Compound; Space group; System; Functional; Remark; Result; observed
zinc-blende AlP; F-43m; -; r2SCAN+D3(BJ); -; cell volume per atom 20.3 Å3/atom; -
tetragonal MnO6OsSr2; I4/m; -; PBE+U; -; cell volume per atom 13.1 Å3/atom; -
tetragonal BaSrTi2O6 (BST 50/50); P4/mmm; -2.4% [100] uniaxial strain; r2SCAN meta-GGA; -; effective mass of electrons 0.61 m0; -
NaRuO2; R-3m; -1.5% uniaxial strain along [0001]; r2SCAN meta-GGA; -; largest on-site spin moment 0.868 Bohr magnetons; -
SeTeW; -; sheet; GGA-PBEsol; -; valence band maximum below the vacuum level 4.86 eV; -
orthorhombic CoFeNiPt; Pmmm; under biaxial strain of -1.2% in the (010) plane; DFT-LDA; -; "density of states within about 0.2 eV of the Fermi energy 0.776 states/eV per atom; Fermi-surface average of vF 3.589 10⁵ m/s; spin polarization near the Fermi level -32.34 %; largest on-site spin moment 2.784 Bohr magnetons"; -
orthorhombic B4NP3; Pmm2; -; GGA-PBE; without LO-TO splitting; highest optical phonon frequency at Γ 889 cm-1; -
monoclinic Ge3Ni4Si; Cm; -0.8% [100] uniaxial strain; r2SCAN meta-GGA; -; density of states within about 0.2 eV of the Fermi energy 0.344 states/eV per atom; -
Mo3Sb2; R-3m; at 6 GPa; revTPSS; -; cell volume per atom 18.4 Å3/atom; -
Mg2AsI; P3m1; -; PW91; -; effective mass of electrons 0.12 m0; -
orthorhombic Ba3O8SrZr2; Amm2; -1.5% [001] uniaxial strain; GGA-PBE; -; computed VBM–CBM gap 3.04 eV; -
monoclinic CrS4V; P2/m; -; optB88-vdW; -; magnetic moment 0.00 μB/atom; -
trigonal BInP2; P3m1; -; PET-MAD-S 1.6 (machine-learned potential); without LO-TO splitting; highest optical phonon frequency at Γ 708 cm-1; -
tetragonal AgAuNi4Sn2; P4/mmm; under biaxial strain of +1.5% in the (001) plane; LAK; -; density of states within about 0.2 eV of the Fermi energy 0.526 states/eV per atom; -
hexagonal Cu3O2Se; P-6m2; -; SevenNet-l3i5 (machine-learned potential); -; E_form -0.25 eV per atom; -
rhombohedral Co3In2Te2; R-3m; FM spin arrangement; BLYP; -; "density of states within about 0.4 eV of the Fermi energy 0.952 states/eV per atom; spin polarization near the Fermi level -41.59 %; largest on-site spin moment 0.754 Bohr magnetons"; -
trigonal GaIn3Se4; P3m1; -; PBE+D3; -; directionally averaged hole effective mass (harmonic mean) 0.126 m0; -
monoclinic AlCu2InO4; C2/m; -; GGA-PBEsol; -; avg. NN distance at the Al site (6 neighbors) 1.953 Å; -
PtHg2; P4/mmm; +1.5% uniaxial strain along [110]; PET-MAD-S 1.6 (machine-learned potential); -; cell volume per atom 22.4 Å3/atom; unstrained PtHg2 (P4/mmm): volume 21.33 Å³/atom (diffraction)
zinc-blende NbN; F-43m; -; r2SCAN meta-GGA; -; cell volume per atom 13.4 Å3/atom; NbN (Fm-3m): volume 10.50 Å³/atom (diffraction)
copper monobromide-V; -; under 4 GPa; PET-OMAD-S (machine-learned potential); -; lowest Γ-point phonon frequency excluding acoustic modes (imaginary reported as negative) 39.17 cm-1; -
WMo3S8; Pmm2; -; PBE+D3(BJ); -; "lattice constant a 3.151 Å; unit-cell edge length b 12.10 Å; lattice constant c 5.458 Å; D_calc 5.809 g/cc; mean distance to the closest neighbouring atom 2.401 Å; smallest first-neighbour distance of tungsten 2.399 Å"; -
monoclinic CGe2O6; C2; -; HSE06@PBE; -; computed smallest valence-to-conduction band gap at the same k-point 5.801 eV; -
orthorhombic CoPtRuTi; Pmmm; -; GGA-PBE; -; cell volume per atom 13.7 Å3/atom; -